r2SCAN meta-GGA run on D022 TiAl3 (space group I4/mmm) finished: volume = 15.6 Å³/atom
PET-OMat-S (machine-learned potential) run on Al2NiRu (space group P4/mmm, tetragonal) finished: bulk modulus = 170 GPa
DFT (PBE) run on zinc blende aluminium phosphide finished: hole mass (harmonic mean over directions) = 0.353 m_e
DFT (PBEsol) run on RhAgCu2 (space group P3m1) finished: resistivity times mean free path, ρλ (mean over directions) = 7.681 10⁻¹⁶ Ω m², resistivity times mean free path, ρλ (in the basal plane) = 6.500 10⁻¹⁶ Ω m², resistivity times mean free path, ρλ (along c) = 12.07 10⁻¹⁶ Ω m², Poisson's ratio (Hill average) = 0.345, longitudinal speed of sound in a polycrystal = 4.955 km/s, transverse speed of sound in a polycrystal = 2.408 km/s
r2SCAN meta-GGA run on hexagonal magnesium diboride finished: density of states within about 0.4 eV of the Fermi level = 0.219 states/eV per atom
DFT (PBEsol) run on HfNi2Sn2Zr (space group P-4m2, tetragonal) finished: volume = 18.5 Å³/atom
HSE06@PBE run on rock salt rubidium bromide (space group Fm-3m, cubic), pressurized to 3 GPa finished: computed smallest direct gap = 5.876 eV; vs lab value: RbBr (Fm-3m) at ambient pressure: optical gap = 6.6 eV (lowest absorption peak)
DFT-LDA run on dhcp elemental silver, pressurized to 7.5 GPa finished: density of states within about 0.2 eV of the Fermi level = 0.260 states/eV per atom, mean Fermi velocity = 13.87 10⁵ m/s
HSE06 hybrid DFT run on rock salt sodium bromide, pressurized to 1 GPa finished: computed smallest direct gap = 5.441 eV; vs lab value: NaBr (NaCl structure, Fm-3m) at ambient pressure: band gap = 7.5 eV
BLYP run on BaAlGeH (space group P3m1), -1% biaxial strain in the (0001) plane finished: computed smallest direct gap = 1.089 eV
DFT (PBEsol) run on wurtzite ZnTe (space group P63mc) finished: energy of formation = -0.39 eV/atom; vs lab value: ZnTe (F-43m): formation enthalpy = -117.57 kJ/mol
DFT-LDA run on fcc palladium finished: volume = 14.1 Å³/atom; vs lab value: volume = 14.71 Å³/atom (diffraction)
r2SCAN meta-GGA run on Ge3Na (space group Pm-3m, cubic) finished: lowest optical phonon at the zone centre (negative if imaginary) = -98.99 cm⁻¹
MACE-MPA-0 (machine-learned potential) run on CaLi2O4Pb (space group I-42m, tetragonal) finished: bulk modulus = 63 GPa
rSCAN run on RbKF2 (space group P4/mmm) finished: energy of mixing from KF and RbF in the Fm-3m structure = 16.26 meV/atom
HSE06@PBE run on CaC2-type barium dioxide, [110], [001] shear strain component = +4.5% finished: computed smallest direct gap = 3.949 eV